Simulation summary

When BaTiO3 (P4mm) is measured, the band gap is 3.2 eV (undoped). At the GW (G0W0 from LDA) level, tetragonal BaTiO3 shows a computed band-gap energy of 3.37 eV. According to GFN1-xTB (tight binding), a free-standing 2D crystal of WMoSSe3 has a computed band-gap energy of 1.67 eV. In experiments on SiO2 (P42/mnm), the optical gap is 8.75 eV (single crystal, 290 K, optical absorption threshold). At the PBE+D3(BJ) level, stishovite (SiO2) shows a computed band-gap energy of 5.38 eV. At the DFT (r2SCAN) level, Pt4SiGe3 in Pm (+2% biaxial strain in the (001) plane) shows a computed band-gap energy of 0.00 eV. According to B3LYP, Sc2Ge2S5 in P-3m1 has a computed band-gap energy of 2.00 eV. According to DFT (LDA), Zr2Nb3N5 in R-3m (at 3 GPa) has a computed band-gap energy of 0.00 eV. According to HSE06@PBE, Ge2As2Te5 in P-3m1 (-2.4% biaxial strain in the (0001) plane) has a computed band-gap energy of 0.28 eV. At the hybrid DFT (HSE06) level, SnSi3O8 in C2/m (at 9 GPa) shows a computed band-gap energy of 5.75 eV.